DFT results

compound; space group; system; theory; remark; result; lab value
V2C (vanadium hemicarbide); Pbcn; -; LDA; -; ΔHf -0.54 eV per atom; V2C (phase not stated): formation enthalpy = -146 kJ/mol (298 K)
HgNiO2; R-3m; -; r²SCAN; -; "largest atom-resolved magnetic moment 1.60 μB; magnetization 0.00 T; min(E_non-FM) − EFM -29 meV per magnetic atom"; -
Rb2TeCl4; I4/mmm; -; r2SCAN+rVV10; -; magnetization M 0.00 Bohr magnetons per atom; -
LBO (LBO); Pna2_1; -; r²SCAN; -; bulk modulus K 88 GPa; -
pyrochlore neodymium zirconium oxide(110) slab; -; -; r²SCAN; -; surface energy σ 1.41 J m-2; -
SrAl2SiO3N2; P212121; -; r²SCAN; -; "modulus of rigidity (G) 69 GPa; Young's modulus 176 GPa"; -
MAX-phase V2GaC; -; neutral vacancy on the C sublattice; r²SCAN; -; change in total cell magnetization due to one vacancy 0.00 μB; -
BeZnGe2As4; I-42m; -; r²SCAN; -; magnetization M 0.00 Bohr magnetons per atom; -
Hg2Cd3SeS4; I-4m2; (001) surface; r²SCAN; may be polar; surface energy σ 1.23 J m-2; -
MgNi; Pm-3m; -; r²SCAN; -; formation energy E_f of the most favorable swap defect between two different elements 1.18 eV; -
yttrium hypocarbide electride(0001) slab; -; -; r2SCAN+rVV10; -; work function 3.63 eV; Y2C (R-3m): work function = 2.9 eV (polycrystal, photoelectron spectroscopy)
Ti3ZnC2 MAX phase; -; -; r²SCAN; -; ΔHf -0.78 eV per atom; -
SrCaAl2Si2N6; P1; -; HSE06+D3; -; computed bandgap 4.66 eV; -
Bi4As2S3; P-3m1; -; r2SCAN+rVV10; -; bulk modulus K 39 GPa; -
Sc4As3Te; Cmmm; -; GGA-PBEsol; -; bulk modulus K 88 GPa; -
Sr2Ge2Se5; P2_1/c; -; r²SCAN; -; ΔHf -1.24 eV per atom; -